First-principles data

compound	space group	system	theory	remark	result	experiment
CsRbK2S2	P4mm	-	PBEsol	-	volume 34 Å3/atom	-
Zr3Nb2WN6	P3m1	-	vdW-DF2	-	volume 12 Å3/atom	-
Lu2RuNi3	R-3m	-3.6% biaxial strain in the (10-10) plane	PET-OMat-S (machine-learned potential)	-	wavenumber of the lowest-lying optical phonon at the Brillouin zone centre (negative if imaginary) 93.88 cm^-1	-
Zn$_2$Pb$_2$Bi$_3$As (zinc lead bismuth arsenide)	C2, #5	-	HSEsol+SOC	-	calculated band gap 0.0 eV	-
Rh3Zn2Sb	P-3m1	+3% uniaxial strain along [11-20]	PET-OMat-S (machine-learned potential)	-	energy relative to the unstrained structure 5.909 meV atom⁻¹; uniaxial stress (tension positive) 4.404 GPa	-
LaPtAsO	P4/nmm	-	HISS+SOC	-	calculated band gap 0.0 eV	-
BeCd$_2$O$_3$ (beryllium cadmium oxide)	Imm2, #44	-	PET-OMat-S (machine-learned potential)	-	volume 13 Å3/atom	-
NOCl	P2$_1$/c, #14	at 2 GPa	HSE12	-	calculated band gap 3.1 eV	-
FeNi2MgN	P4/mmm	-	HSE06	-	volume 11 Å3/atom	-
BiScS$_3$ (bismuth scandium sulfide)	P2$_1$/m, #11	-	r²SCAN-L	doubtful: it includes the strain energy of another functional's geometry	heat of formation -1.3 eV atom⁻¹	-
Al$_3$InN$_3$P	Amm2, #38	-	vdW-DF2	-	heat of formation -0.7 eV atom⁻¹	-
intermetallic Sc$_6$ZnHg$_2$Al$_3$	Cmmm, #65	-	SOGGA	-	density of states within about 0.4 eV of the Fermi energy 0.690 states/eV per atom; excess enthalpy over a mechanical mixture of P4/mmm Sc$_2$ZnAl and P4/mmm Sc$_2$HgAl 5.672 meV atom⁻¹	-
Ga$_3$NPSb	P3m1, #156	at 6 GPa	r²SCAN	-	wavenumber of the lowest-lying optical phonon at the Brillouin zone centre (negative if imaginary) 43.32 cm^-1	-
Hg3SeTe2	I-4m2	-	BEEF-vdW	-	calculated band gap 0.0 eV	-
CaAgAs (calcium silver arsenide)	F-43m, #216	on the lattice of CaAgSb	HSE06	-	calculated band gap 0.0 eV	-
NiCu	R-3m	-	PBEsol+SOC	-	density of states within about 0.2 eV of the Fermi energy 1.114 states/eV per atom; maximum site-projected spin moment 0.401 μB; maximum absolute m$_{orb}$ over all atomic sites 0.038 μB	-
Sc2CS	P63/mmc	-	PBEsol	-	cell parameter a 3.410 Å; c lattice constant 11.82 Å; density 3.740 g/cm^3; average nearest-neighbor distance 2.392 Å	-
Na2PdC2	P-3m1	-2.4% uniaxial strain along [0001]	HSE12s	doubtful: the k-points may have missed a band edge, or a crossing of bands	calculated band gap 1.6 eV	unstrained Na2PdC2 (P-3m1): smallest direct gap 2.09 eV (powder, diffuse reflectance)
Al$_3$As$_2$Sb	P3m1, #156	at 2 GPa	r²SCAN	-	relative change in volume ΔV/V$_0$ -2.760 %	-
Al$_4$PAsSb$_2$	Pmm2, #25	-	PBEsol+D4+SOC	-	heat of formation -0.2 eV atom⁻¹	-
intermetallic CaAlLaAg	P4mm, #99	on the lattice of CaMgLaAg	r²SCAN+SOC	doubtful	density of states within about 0.2 eV of the Fermi energy 0.657 states/eV per atom; average v$_F$ 2.736 10⁵ m/s	-
MgZnCd2Te4	Cm	-	PBEsol+D3(BJ)	-	effective mass of electrons 0.10 m₀	-
LiCuAl$_2$Se$_4$ (lithium copper aluminum selenide)	I-4, #82	-	PBEsol	without LO-TO splitting	ω$_{max}$(Γ) 381 cm^-1	-
BaSrSc$_2$S$_6$ (barium strontium scandium sulfide)	Cm, #8	-	HSE06	-	calculated E$_g$^dir 3.352 eV	-
ZnCN$_2$	I-42d, #122	-	PBEsol	-	wavenumber of the lowest-lying optical phonon at the Brillouin zone centre (negative if imaginary) 56.10 cm^-1; mean high-frequency relative permittivity 3.704; mean long-wavelength refractive index 1.925; Δn (n$_e$ − n$_o$) 0.482	-
TaV$_3$P$_2$ (tantalum vanadium phosphide)	I4mm, #107	-	PBEsol	-	heat of formation -0.8 eV atom⁻¹	-
Ti3Pt3SnSi2	Imm2	-	r²SCAN	-	reciprocal of the direction-averaged inverse hole effective mass 0.726 m₀	-
MnK$_2$Cl$_4$Br$_2$	I4/mmm, #139	-1.2% biaxial strain in the (001) plane	PBEsol	without LO-TO splitting	ω$_{max}$(Γ) 350 cm^-1	-
GeC	P4$_2$/mnm, #136	on the lattice of SiC	HSE06	without LO-TO splitting	ω$_{max}$(Γ) 998 cm^-1	-
intermetallic LaFe$_2$Al	R-3m, #166	-	PET-OMat-S (machine-learned potential)	-	heat of formation -0.1 eV atom⁻¹	-
intermetallic BaPdCuGa	R3m, #160	-1.5% biaxial strain in the (0001) plane	AM05	-	volume 22 Å3/atom	-
intermetallic AuCuAl	Ama2, #40	-	GAM	-	calculated band gap 0.0 eV	-